DFT results

Experimentally, Se (P3221) at ambient pressure has a smallest direct gap of 1.95 eV (at an unstated temperature). At the rev-vdW-DF2 level, Se (P-1) (at 1 GPa) shows a theoretical minimum vertical band gap of 0.859 eV.
At the HSE06 level, BaSr2Zn4 (Immm) shows a DOS near EF (about ±0.2 eV) of 0.782 states/eV per atom.
According to r2SCAN, CoMo (Pm-3m, #221) (cell parameters taken from TiCo) has a DOS near EF (about ±0.2 eV) of 0.785 states/eV per atom, a Fermi velocity averaged over the Fermi surface of 5.150 10⁵ m/s, a spin polarization P close to the Fermi level of 15.88 %, an elastic constant C11 of 252.2 GPa, an elastic constant C12 of 244.5 GPa and an elastic constant C44 of 143.3 GPa.
At the Stillinger-Weber (force field) level, Cd3Zn2STe4 (Cm) (remark: without LO-TO splitting) shows a highest phonon wavenumber at q = 0 (without LO–TO splitting) of 398 cm^-1.
At the SOGGA level, ZrTiIr4Cu2 (P4/mmm) (at 6 GPa) shows a DOS near EF (about ±0.4 eV) of 0.714 states/eV per atom.
At the PET-OMAD-S (machine-learned potential) level, Al4Pt2W2Nb (C222, #21) (remark: without LO-TO splitting) shows a highest phonon wavenumber at q = 0 (without LO–TO splitting) of 371 cm^-1.
At the PBEsol level, Al2ZrHfN4 (R3m, #160) shows a theoretical band gap of 0.00 eV.
In the lab, UK2F6 (P-62m) shows a volume of 15.49 Å³/atom (diffraction). According to HSE06, beta1-UK2F6 has a V/N of 15.6 Å3/atom.
In experiments on unstrained ZrCaO3 (orthorhombic perovskite, Pnma), the refractive index is 2.05 (at 589 nm, least principal value). According to HSE06, orthorhombic ZrCaO3 (Pnma, #62) (under uniaxial strain of -1.6% in the [010] direction) has an onset energy of strong light absorption (abs. coeff. 10/μm) of 5.947 eV, a R(589 nm) of 11.30 %, a refractive index at a wavelength of 589 nm of 2.013, an extinction coefficient k at 589 nm of 0.000, a refractive index at a wavelength of 193 nm of 2.802 and an extinction coefficient k at 193 nm of 0.438.
According to TASK, Co6TiSi4 (P-6m2) (at 2 GPa) has a DOS near EF (about ±0.4 eV) of 0.647 states/eV per atom.
According to PBEsol, Co5Pd2Ni5 (C2/m) (-1% biaxial strain in the (010) plane) has a magnetic moment of 1.03 Bohr magnetons per atom.
According to SevenNet-l3i5 (machine-learned potential), Ga4InIrNd (P4/mmm, #123) has a formation energy of -0.54 eV per atom.